Measurements on PdO2 (P42/mnm) find a = 4.483, c = 3.101 Å (powder) and a density of 7.44 g/cm³ (rutile, powder, pycnometric). According to GGA-PBE, PdO2 (P42/mnm) has a cell parameter a of 4.569 angstrom, a c of 3.189 angstrom, a D<sub>calc</sub> of 6.905 g/cm³, a ⟨d<sub>NN</sub>⟩ of 1.993 angstrom and a minimum distance from Pd to any other atom of 1.993 angstrom.
At the GGA-PBE level, Al<sub>3</sub>P<sub>2</sub>As (P3m1) (-1.2% uniaxial strain along [0001]) shows a cell parameter a of 3.955 angstrom, a c of 9.551 angstrom, a D<sub>calc</sub> of 2.796 g/cm³, a ⟨d<sub>NN</sub>⟩ of 2.388 angstrom, a min. P–1NN distance of 2.371 angstrom and a longest P bond length in the first coordination shell of 2.403 angstrom.
At the GGA-PBEsol level, NbRuIrCo (Pmmm) shows a cell parameter a of 3.757 angstrom, a unit-cell edge length b of 3.767 angstrom, a c of 3.827 angstrom, a D<sub>calc</sub> of 13.65 g/cm³ and a ⟨d<sub>NN</sub>⟩ of 2.660 angstrom.
When unstrained HgTe (coloradoite, F-43m) is measured, the density is 8.07 g/cm³ (natural mineral). According to GGA-PBE, HgTe (P3221) (-2% biaxial strain in the (0001) plane) has a cell parameter a of 4.660 angstrom, a c of 10.54 angstrom, a D<sub>calc</sub> of 8.249 g/cm³, a ⟨d<sub>NN</sub>⟩ of 2.749 angstrom, a min. Hg–1NN distance of 2.749 angstrom and a longest Hg bond length in the first coordination shell of 2.749 angstrom.